Simulation summary

At the vdW-DF2 level, dicalcium cuprate (Immm) shows a lattice constant a of 3.323 Å, a b-axis length of 3.886 Å and a lattice parameter c of 12.409 Å. In the lab, Ca2CuO3 (Immm) shows a = 3.259, b = 3.779, c = 12.239 Å (diffraction, on the paper's own axes).
At the rVV10 level, dipotassium disilicate (Cc) shows a lattice constant a of 16.350 Å, a b-axis length of 11.319 Å, a lattice parameter c of 9.967 Å and a lattice angle β of 115.84 deg.
According to PBE, BaV2O8Se (Pnma) has a lattice constant a of 14.268 Å, a b-axis length of 5.419 Å and a lattice parameter c of 9.276 Å. Measurements on it find a = 13.929, b = 5.379, c = 8.985 Å (296 K, diffraction, on the paper's own axes).
According to r2SCAN+rVV10, Hf5Sn3 (P63/mcm) has a lattice constant a of 8.378 Å and a lattice parameter c of 5.682 Å. In experiments on it, a = 8.391, c = 5.823 Å (diffraction).